Calculated properties

Q: What does SCAN give for hexagonal Mg₃La₃Pt₂Ni (P6̄2m, No. 189) (remark: doubtful: it includes the strain energy of another functional's geometry)?
A: The energy of formation is -0.8 eV per atom.

Q: What does PBEsol give for tetragonal SrEuAg₄Sn₄ (P4mm, No. 99)?
A: The energy of formation is -0.4 eV per atom.

Task: estimate the MACE-MPA-0 (machine-learned potential) result for Fe7Ga3 (C2/m).
Answer: energy of formation -0.1 eV per atom

Task: estimate the HSE06 result for tetragonal YSc₂Pd₃ (P4/mmm, No. 123) (remark: doubtful: it includes the strain energy of another functional's geometry).
Answer: energy of formation -1.0 eV per atom

Task: estimate the PBEsol result for orthorhombic Pt₅Al₃ (Pbam, No. 55).
Answer: energy of formation -0.9 eV per atom
Experiment gives it a formation enthalpy of -704 kJ/mol, or -0.9121 eV/atom (quoted from the de Boer and Pretorius compilations).

Q: What does HSE06 give for rhombohedral MgTiF₆ (R3̄, No. 148)?
A: The energy of formation is -3.7 eV per atom.

Task: estimate the PBEsol result for GaAsO4 (P21/c).
Answer: energy of formation -1.6 eV per atom
Experiment gives GaAsO4 (P3121) a formation enthalpy of -240.6 kcal/mol (298 K).

Task: estimate the LDA result for LaOs2Ga2C (P4/mmm).
Answer: energy of formation -0.3 eV per atom

Q: What does HSE06 give for YbFe2Ge2 (I4/mmm) (spins ferromagnetic)?
A: The energy of formation is -0.3 eV per atom.

Q: What does HSE06 give for orthorhombic Hf₃TaSiGe (Ama2, No. 40) (remark: doubtful: it includes the strain energy of another functional's geometry)?
A: The energy of formation is -0.7 eV per atom.

Task: estimate the r2SCAN result for monoclinic ordered Ba₃As₁.₅P₀.₅ (Cm, No. 8) (remark: doubtful: it includes the strain energy of another functional's geometry).
Answer: energy of formation -1.3 eV per atom

Task: estimate the r2SCAN result for hexagonal ZrTaCrC (P6̄m2, No. 187).
Answer: energy of formation 0.0 eV per atom

Task: estimate the r2SCAN result for tetragonal Fe₂Ni₅Zn (I4/mmm, No. 139).
Answer: energy of formation -0.1 eV per atom

Q: What does PBE+U give for cubic Eu₆Ag₁₆C (Im3̄m, No. 229)?
A: The energy of formation is -0.2 eV per atom.

Q: What does PBEsol give for monoclinic Sr₂Zn₂As₃ (C2/m, No. 12)?
A: The energy of formation is -0.8 eV per atom.

Q: What does PET-MAD-S 1.6 (machine-learned potential) give for trigonal Cs₃RbK₂P₂ (P3m1, No. 156)?
A: The energy of formation is -0.3 eV per atom.